CsYTe3O8 (R-3): theory against experiment

Lattice constant a. Experiment gives 7.377 Å (298 K, diffraction). Calculations give 7.336 Å with DFT (r2SCAN), 7.452 Å with DFT (PBE), 7.306 Å with r2SCAN+D4, 7.19 Å with DFT (LDA), 7.399 Å with LAK, 7.323 Å with hybrid DFT (HSE06), 7.302 Å with DFT (PBEsol), 7.429 Å with rVV10, 7.333 Å with PBE0, 7.361 Å with PBE+D3, 7.584 Å with vdW-DF2, 7.298 Å with r2SCAN+D3, 7.317 Å with MS2 and 7.573 Å with RPBE.

Volume. In the lab it is 17.48 Å³/atom (298 K, diffraction). Calculations give 17.4 Å³/atom with rev-vdW-DF2, 17.16 Å³/atom with r2SCAN+D4, 18.23 Å³/atom with DFT (PBE), 17.41 Å³/atom with hybrid DFT (HSE06), 17.09 Å³/atom with DFT (PBEsol), 17.9 Å³/atom with LAK, 18.39 Å³/atom with B3LYP, 19.04 Å³/atom with revPBE, 17.44 Å³/atom with DFT (r2SCAN), 19.34 Å³/atom with BLYP, 17.44 Å³/atom with PBE0, 17.43 Å³/atom with revPBE+D3, 16.31 Å³/atom with DFT (LDA) and 19.3 Å³/atom with RPBE.

Lattice constant c. Experiment gives 28.933 Å (298 K, diffraction). Calculations give 29.02 Å with r2SCAN0, 28.63 Å with HSE06+D3, 29.21 Å with PBE0, 29.1 Å with r2SCANh, 29.57 Å with DFT (PBE), 29.8 Å with B3LYP, 29.13 Å with DFT (r2SCAN), 29.21 Å with hybrid DFT (HSE06), 30.3 Å with RPBE, 28.42 Å with DFT (LDA), 29.04 Å with rev-vdW-DF2, 28.86 Å with DFT (PBEsol), 28.99 Å with revPBE+D3 and 29.73 Å with BEEF-vdW.